First-principles data

Within DFT-r2SCAN, tetragonal B₂NP (I-42d) (+1% uniaxial strain along [100]) is found to have a volume of 8.7 Å3/atom. trigonal K₂Mg₂Si₂O₇ (P-31m) was studied in B1WC, where its volume equals 11.2 Å3/atom. Within DFT-r2SCAN, monoclinic HfTaW₄C₄ (P2/m) is found to have a volume of 12.1 Å3/atom. Within DFT (LDA), KAgC2 (P4/mmm) is found to have a volume of 22.0 Å3/atom. LaYAl2 (Amm2) was studied in DFT-PBEsol, where its volume equals 26.7 Å3/atom. Within GFN1-xTB (tight binding), orthorhombic InAl₂As₃ (Imm2) (at 2 GPa) is found to have a volume of 22.1 Å3/atom. Within DFT-r2SCAN, orthorhombic Rb₂TlNO₄ (Imm2) is found to have a volume of 17.6 Å3/atom. RhAsTe (P213) was studied in DFT-r2SCAN, where its volume equals 19.9 Å3/atom. Within PET-OMAD-S (machine-learned potential), rhombohedral Hg₄CdSeTe₄ (R3m) is found to have a volume of 33.4 Å3/atom. Within DFT-r2SCAN, orthorhombic RhAl₃ (Pmmn) is found to have a volume of 14.3 Å3/atom. Within TM, orthorhombic SiSn (Fmmm) (+0.8% biaxial strain in the (010) plane) is found to have a volume of 28.1 Å3/atom. Within DFT-PBEsol, tetragonal Zr₃Ti₂Ag (P4/mmm) is found to have a volume of 19.4 Å3/atom. Experiment gives Co2Si (Pnma) a volume of 10.89 Å³/atom (diffraction). cubic Co₂Si (Fm-3m) was studied in SCAN, where its volume equals 11.6 Å3/atom. Within DFT-PBEsol, trigonal SrEuCu₂As₂ (P-3m1) is found to have a volume of 20.8 Å3/atom. tetragonal Hf₂GeN₄ (I-42d) (+2.4% uniaxial strain along [001]) was studied in DFT-r2SCAN, where its volume equals 12.9 Å3/atom. Within DFT-HSE06, CdHg5Te6 (P3m1) (-0.8% uniaxial strain along [0001]) is found to have a volume of 35.2 Å3/atom. In the lab, CaF2 (Fm-3m) shows a volume of 13.59 Å³/atom (diffraction). Within PET-MAD-S 1.6 (machine-learned potential), fluorite CaF₂ is found to have a volume of 13.5 Å3/atom. tetragonal Sr₃CaHg₂Ge₂ (P-4m2) was studied in DFT-r2SCAN, where its volume equals 28.6 Å3/atom. Within DFT-r2SCAN, In2GaAl2As5 (R3m) (at 1 GPa) is found to have a volume of 24.7 Å3/atom. Within DFT-r2SCAN, tetragonal LaSeO (I4/mmm) is found to have a volume of 22.3 Å3/atom. cubic Ag₂NaIrH₆ (Fm-3m) was studied in DFT-PBEsol, where its volume equals 9.6 Å3/atom. tetragonal Rb₂HgGeSe₄ (I-42m) (-1.5% biaxial strain in the (100) plane) was studied in PBEsol+D3(BJ), where its volume equals 26.5 Å3/atom. Within DFT-r2SCAN, orthorhombic Y₂Mn₂CoRuGe₄ (C222) is found to have a volume of 17.0 Å3/atom. trigonal In₆NP₄As (P3m1) (at 2 GPa) was studied in optPBE-vdW, where its volume equals 24.7 Å3/atom.